barium aluminum oxide Ba3Al2O6 (I4/mmm); rMGGAC; calculated energy gap: 1.9 eV
MgPtNiIn (F-43m), at 2 GPa; HSE06 hybrid DFT; calculated energy gap: 0.0 eV
orthorhombic CsPbBr3, uniaxial [001] strain of +2%, laterally clamped; LAK; calculated energy gap: 3.5 eV
Cu2CdGeS3Te (Cm); r2SCAN0; calculated energy gap: 2.2 eV
BiSbS4 (P1), P1 atomic arrangement with 60% mixed pairs; rev-vdW-DF2; calculated energy gap: 0.9 eV
copper zinc silicide Cu2ZnSi2 (C2/m), (001) biaxial strain, ε = -1%; DFT (PBEsol); calculated energy gap: 0.0 eV
W-Co compound WCo2 (C2/m), at 6 GPa; r2SCAN meta-GGA; calculated energy gap: 0.0 eV
MgGeO3 (Pbca); CAM-B3LYP; calculated energy gap: 8.3 eV [experimental value: optical gap 5.68 eV (polycrystal, 295 K, diffuse reflectance)]